First-principles data

When tetragonal Cu<sub>4</sub>BP (space group P4/mmm) is calculated with SevenNet-l3i5 (machine-learned potential), the formation energy is 0.09 eV per atom.
We ran PBEsol on MgS (space group P63mc) (started as P63mc) (remark: without LO-TO splitting) and found that its highest zone-center phonon frequency is 410 cm⁻¹. When MgS (Fm-3m) is measured, the highest zone-centre phonon is 240 cm⁻¹ (infrared spectroscopy).
When tetragonal Al<sub>2</sub>Ir<sub>5</sub>La (space group I4/mmm) is calculated with PET-OMat-S (machine-learned potential), the volume is 15.9 Å³ per atom.
We ran r2SCAN on Sn2CN4 (space group Aea2) (+2.4% uniaxial strain along [001]) and found that its lattice constant a is 6.237 Å, its lattice constant b is 15.09 Å, its lattice constant c is 5.775 Å, its density is 3.733 g/cm³, its mean distance to the nearest neighbour is 1.676 Å and its shortest distance from N to its first shell of neighbours is 1.214 Å.